{"formula": "C49 zirconium disilicide", "xc": "DFT (PBEsol)", "volume [Å³ per atom]": 16.3, "observed": "volume 16.79 Å³/atom (diffraction)"}
{"formula": "Pd3Cu3In2 intermetallic", "sg": "Pmmm", "case": "Ge atom occupying an In lattice site (Ge_{In}), 1/8 substitution", "xc": "DFT (PBEsol)", "substitution energy [eV]": 0.28}
{"formula": "Mo2NiPd11Zn2 intermetallic", "sg": "I4/mmm", "xc": "PET-OMat-S (machine-learned potential)", "shear modulus (Hill average) [GPa]": 70.45, "Young's modulus (Hill average) [GPa]": 185.6, "highest zone-centre vibration of the computed cell [cm⁻¹]": 233.5, "energy of mixing from MoPd6Zn and MoNi6Zn in the P4/mmm structure [meV/atom]": -2.947, "Poisson's ratio (Hill average)": 0.317, "longitudinal speed of sound in a polycrystal [km/s]": 4.917}
{"formula": "Y3Ir intermetallic", "sg": "Pnma", "case": "(100) surface plane, film 3.6 angstroms in thickness", "xc": "PET-OMAD-S (machine-learned potential)", "surface energy [J/m²]": 1.26}
{"formula": "Ni3Sn2 intermetallic", "sg": "C2/m", "xc": "DFT-LDA", "density of states within about 0.4 eV of the Fermi level [states/eV per atom]": 0.573}
{"formula": "Rh2Sn intermetallic", "sg": "Pnma", "xc": "DFT-LDA", "density of states within about 0.4 eV of the Fermi level [states/eV per atom]": 0.746}
{"formula": "Ru2Ir3Zn", "sg": "P4/mmm", "xc": "r2SCAN meta-GGA", "density of states within about 0.2 eV of the Fermi level [states/eV per atom]": 0.679}
{"formula": "Co4Ni5Pt intermetallic", "sg": "Amm2", "xc": "r2SCAN meta-GGA", "mean distance from Ni to its 12 nearest neighbours [Å]": 2.510}
{"formula": "Y2ZnAl intermetallic", "sg": "P4/mmm", "case": "(110) surface plane, film 10.0 angstroms in thickness", "xc": "HSE06 hybrid DFT", "remark": "doubtful: it includes the strain energy of another functional's geometry", "surface energy [J/m²]": 1.20}
{"formula": "ordered HgSe0.75Te0.25", "sg": "Pmn2_1", "xc": "HSE06 hybrid DFT", "calculated widest gap near the Fermi level [eV]": 0.251, "calculated gap between filled and empty levels [eV]": 0.251}
{"formula": "tantalum nickel platinum silicide Ta4Ni3PtSi4", "sg": "P-43m", "xc": "DFT-LDA", "density of states within about 0.4 eV of the Fermi level [states/eV per atom]": 0.847}
{"formula": "GaZn2Ti2Zr2Si", "sg": "C222", "xc": "AM05", "remark": "doubtful: it includes the strain energy of another functional's geometry", "energy of mixing from ZrTiZnGa and ZrTiZnSi in the I-4m2 structure [meV/atom]": -3.889}
{"formula": "K2MnCl6 (potassium hexachloromanganate(IV))", "sg": "Fm-3m", "xc": "DFT (PBEsol)", "net moment [μB per atom]": 0.33}
{"formula": "Na3AgAu2C6", "sg": "C2/m", "xc": "MS-PBEl", "volume [Å³ per atom]": 19.3}
{"formula": "HfAgZn", "sg": "P4/nmm", "xc": "DFT (PBEsol)", "density of states within about 0.4 eV of the Fermi level [states/eV per atom]": 0.546}
{"formula": "ordered NpAs0.5P0.5", "sg": "P4/mmm", "xc": "LDA (VWN)", "net moment [μB per atom]": 1.89}